At the HSE level, monoclinic Mg6SeS5 (#12) shows a formation energy from the elements of -1.55 eV per atom.
At the r²SCAN+U level, monoclinic CaV2O4 (#14) shows a formation energy from the elements of -2.81 eV per atom.
According to r²SCAN+D4, rhombohedral AlTe (#160) has a formation energy from the elements of -0.44 eV per atom.
At the r²SCAN level, orthorhombic Nd2Pt8Si (#38) shows a formation energy from the elements of -0.99 eV per atom.
At the r²SCAN level, rhombohedral In3CrF6 (#148) shows a formation energy from the elements of -2.35 eV per atom.
According to r²SCAN, Li3In2 (R-3m) has a formation energy from the elements of -0.38 eV per atom. Experimentally, it has a formation enthalpy of -130.5 kJ/mol (298 K, solution calorimetry in liquid tin).
According to r²SCAN, BaSrLaBiO6 (P-1) has a formation energy from the elements of -2.59 eV per atom.
At the rev-vdW-DF2 level, joséite-B (Bi4Te2S) shows a formation energy from the elements of -0.21 eV per atom.
According to r²SCAN+rVV10, orthorhombic Ba2YGaTe5 (#36) has a formation energy from the elements of -1.55 eV per atom.
At the r²SCAN level, monoclinic Sr2MgGe2N2 (#11) shows a formation energy from the elements of -0.62 eV per atom.
According to r²SCAN, hexagonal BaGa(BO3)F2 (#176) has a formation energy from the elements of -3.05 eV per atom.
At the r²SCAN+U level, delafossite AgFeO2 (#166) shows a formation energy from the elements of -1.17 eV per atom.
According to r²SCAN, Sc4Ag3Zn (P4/mmm) has a formation energy from the elements of -0.31 eV per atom.
At the r²SCAN+rVV10 level, tetragonal Sr4InO5 (#79) shows a formation energy from the elements of -2.64 eV per atom.
According to r²SCAN, Ce6NbO12 (R-3) has a formation energy from the elements of -3.64 eV per atom.
At the rev-vdW-DF2 level, rhombohedral AlS (#160) shows a formation energy from the elements of -0.96 eV per atom.
At the vdW-DF-cx level, trigonal Sb3Te2Se (#164) shows a formation energy from the elements of -0.14 eV per atom.
According to r²SCAN, orthorhombic PtGaGe (#62) has a formation energy from the elements of -0.28 eV per atom.
At the r²SCAN level, rhombohedral Np2NiIr3 (#166) shows a formation energy from the elements of -0.69 eV per atom.
According to r²SCAN, La6Fe11Al3 (I4cm) has a formation energy from the elements of -0.11 eV per atom.
According to r²SCAN, tetragonal Ti6C2N (#136) has a formation energy from the elements of -0.99 eV per atom.
According to r²SCAN, CaIn10O16 (R3m) has a formation energy from the elements of -1.87 eV per atom.
At the r²SCAN level, spinel Y2MgTe4 shows a formation energy from the elements of -1.51 eV per atom.
At the r²SCAN+rVV10 level, rhombohedral CaHgO2 (#166) shows a formation energy from the elements of -1.96 eV per atom.
According to r²SCAN, monoclinic Bi3Se2S2 (#12) has a formation energy from the elements of -0.29 eV per atom.
At the r²SCAN level, orthorhombic Pm2SiO4Se (#57) shows a formation energy from the elements of -3.29 eV per atom.
According to r²SCAN+U, Mg2VO3 (Immm) has a formation energy from the elements of -2.74 eV per atom.
At the r²SCAN+rVV10 level, tetragonal LuBi2O4Br (#123) shows a formation energy from the elements of -2.21 eV per atom.
According to r²SCAN, ZnAl2O4 spinel (#227) has a formation energy from the elements of -2.91 eV per atom. When it is measured, the formation enthalpy is -493.6 kcal/mol (gahnite, 298 K).
At the HSE level, Sc3MoN4 (P-1) shows a formation energy from the elements of -1.68 eV per atom.
At the HSE level, ZnAlPS (Pmn21) shows a formation energy from the elements of -0.86 eV per atom.
At the r²SCAN level, orthorhombic Ru5Si3 (#55) shows a formation energy from the elements of -0.46 eV per atom.